With PET-MAD-S 1.6 (machine-learned potential), we obtain for ordered Ge0.5Si0.5O2 (Cmmm, orthorhombic) (-2% (001) biaxial strain) a mean phonon thermal conductivity κph at a temperature of 300 K of 59.14 W/mK and an average κL at room temperature (isotopically pure) of 62.77 W/mK.

Calculations on ZnLaSn (P4/nmm, tetragonal) with r2SCAN meta-GGA yield an average DOS within approximately ±0.2 eV of the Fermi level of 0.526 states/eV per atom, a Drude plasma energy ħω_p averaged over directions of 3.756 eV, a free-carrier plasma energy in the ab plane of 4.096 eV, an intraband plasma energy for polarisation parallel to the c axis of 2.964 eV, a directionally averaged resistivity–mean free path product of 19.18 10⁻¹⁶ Ω m² and a bulk resistivity × MFP, basal plane of 16.90 10⁻¹⁶ Ω m².

With r2SCAN meta-GGA, we obtain for ordered Pd2In0.5Ga0.5Al2 (C2/m, monoclinic) (uniaxial strain ε = -1% along [001]) an a-axis length of 12.75 Å, a lattice parameter b of 4.318 Å, a unit-cell parameter c of 7.422 Å, a ρ of 7.161 g/cc, an average nearest-neighbor distance of 2.518 Å and a minimum first-shell distance around Ga of 2.532 Å.

Calculations on Hg2MgSeTe2 (Cm, monoclinic) with HSE06 hybrid DFT yield a calculated minimum vertical band gap of 0.823 eV.

Calculations on ZrAuIn2 (P4/mmm, tetragonal) with TM yield a calculated E_gap of 0.00 eV.

Calculations on Hf4AsGaN2 (P-6m2, hexagonal) with GGA-PBEsol yield an elastic stiffness coefficient c33 of 305.0 GPa, an elastic stiffness coefficient c44 of 140.2 GPa, a polycrystalline Poisson's ratio ν (Hill average) of 0.246, a polycrystalline longitudinal elastic wave velocity vl of 5.121 km s⁻¹, a polycrystalline shear wave velocity of 2.971 km s⁻¹ and a Debye temperature derived from elastic moduli of 397.6 K.

Calculations on ordered In0.25Al0.75Sb0.5As0.5 (Amm2, orthorhombic) with GGA-PBEsol yield a lowest zone-center optical phonon frequency (negative if imaginary) of 35.76 cm-1.

With DFT-LDA, we obtain for ordered SrBa0.5Ca0.5MgPAs (Cm, monoclinic) a ΔEf of -1.14 eV atom⁻¹.

Calculations on HfPdSi (Pnma, orthorhombic) with PET-OMAD-S (machine-learned potential) yield an isotropic shear modulus μ (Hill approximation) of 90.02 GPa, an E_VRH of 228.6 GPa, a polycrystalline Poisson's ratio ν (Hill average) of 0.269, a polycrystalline longitudinal elastic wave velocity vl of 5.096 km s⁻¹, a polycrystalline shear wave velocity of 2.863 km s⁻¹ and a Debye temperature derived from elastic moduli of 378.2 K.

Calculations on Ba4Hf3PbO12 (P4/mmm, tetragonal) with HSE06 hybrid DFT yield a calculated E_gap of 2.09 eV.

With r2SCAN meta-GGA, we obtain for A15 Ti3Ir (Pm-3n, cubic) (+2.4% (001) biaxial strain) a ρ of 8.872 g/cc, an average nearest-neighbor distance of 2.555 Å, a minimum first-shell distance around Ir of 2.724 Å, a longest Ir–neighbour distance in the first coordination sphere of 2.857 Å and a lattice strain Δd/d0 of the (001) planes of -3.832 %.

Calculations on Ba2SnOS3 (Immm, orthorhombic) with r2SCAN+D3(BJ) yield a volume of 24.0 Å³ per atom.

Calculations on Zn4S3Te (R3m) with PET-OMAD-S (machine-learned potential) yield a lowest zone-center optical phonon frequency (negative if imaginary) of 39.73 cm-1.

With r2SCAN meta-GGA, we obtain for AuGaSSe (I212121, orthorhombic) a ρ of 6.894 g/cc, an average nearest-neighbor distance of 2.369 Å, an a-axis length of 5.577 Å, a lattice parameter b of 5.900 Å, a unit-cell parameter c of 11.06 Å and an average nearest-neighbor distance at the 4-coordinate Au site of 2.614 Å.

Calculations on VPtS3Te (P3m1) with DFT-LDA yield a calculated E_gap of 0.00 eV.

With GGA-PBEsol, we obtain for In4GaAsP4 (Imm2) a polycrystalline longitudinal elastic wave velocity vl of 4.786 km s⁻¹, a polycrystalline shear wave velocity of 2.619 km s⁻¹ and a Debye temperature derived from elastic moduli of 298.2 K.

With r2SCAN meta-GGA, we obtain for Mg2Ga2PN (Imma, orthorhombic) a volume of 16.4 Å³ per atom.

Calculations on Zr3Se2Te4 (P-3m1, trigonal) with r2SCAN+D3(BJ) yield an elastic stiffness coefficient c33 of 38.16 GPa, an elastic stiffness coefficient c44 of 12.93 GPa and a polycrystalline Poisson's ratio ν (Hill average) of 0.211.

With BEEF-vdW, we obtain for TiVC (Pmn21, orthorhombic) a volume of 12.1 Å³ per atom.

With HSE06 hybrid DFT, we obtain for Ir4Cu3 (R3, rhombohedral) a lowest zone-center optical phonon frequency (negative if imaginary) of 103.0 cm-1.

In experiments on unstrained ZnTe (F-43m), the thermal conductivity is 0.18 W/(cm K) (300 K, lattice part) and the thermal conductivity is 13.21 W/(m K) (295 K, photopyroelectric diffusivity and effusivity). Calculations on wurtzite zinc telluride (P63mc, hexagonal) (uniaxial strain ε = +0.75% along [11-20]) with PET-OMat-S (machine-learned potential) yield a mean phonon thermal conductivity κph at a temperature of 300 K of 12.76 W/mK, an in-plane (⊥ c) lattice thermal conductivity at room temperature of 12.50 W/mK, a c-axis κ_lat at room temperature of 13.27 W/mK and an average κL at room temperature (isotopically pure) of 13.14 W/mK.

Calculations on LiBa2AgAs2 (P-6m2, hexagonal) with vdW-DF-cx yield a hole effective mass mh* harmonically averaged over directions of 0.100 m_0.

Calculations on LiLu2TaO6 (P21/c, monoclinic) with vdW-DF (remark: doubtful: it includes the strain energy of another functional's geometry) yield a ΔEf of -3.30 eV atom⁻¹.

With PET-MAD-S 1.6 (machine-learned potential), we obtain for Au2CuAg2Sn (R3m, rhombohedral) a lowest zone-center optical phonon frequency (negative if imaginary) of 18.39 cm-1.

With r2SCAN meta-GGA, we obtain for half-Heusler ZrRuSb an a-axis length of 6.315 Å, a ρ of 8.284 g/cc, an average nearest-neighbor distance of 2.734 Å and an average distance d_avg from Zr to the 4 nearest atoms of 2.734 Å.

With r2SCAN meta-GGA, we obtain for LaO2 (C2/m, monoclinic) a volume of 15.5 Å³ per atom.

Calculations on Ta2CrRu (Fm-3m, cubic) with r2SCAN meta-GGA yield an a-axis length of 6.237 Å, a ρ of 14.10 g/cc and an average nearest-neighbor distance of 2.700 Å.

With HSE06 hybrid DFT, we obtain for WNbCSn (P-6m2, hexagonal) a calculated E_gap of 0.00 eV.

Calculations on Ga2PBi (P3m1) with SCAN yield an average DOS within approximately ±0.2 eV of the Fermi level of 0.143 states/eV per atom.

With GGA-PBEsol, we obtain for ScInW2O8 (P-3m1) a calculated E_gap of 3.23 eV.

With HSE06 hybrid DFT, we obtain for BeZn2SeTeS (Cm, monoclinic) a calculated E_gap of 2.39 eV.

Calculations on Hf2SSe3 (Pm) with r2SCAN+D3(BJ) yield a ΔEf of -1.64 eV atom⁻¹.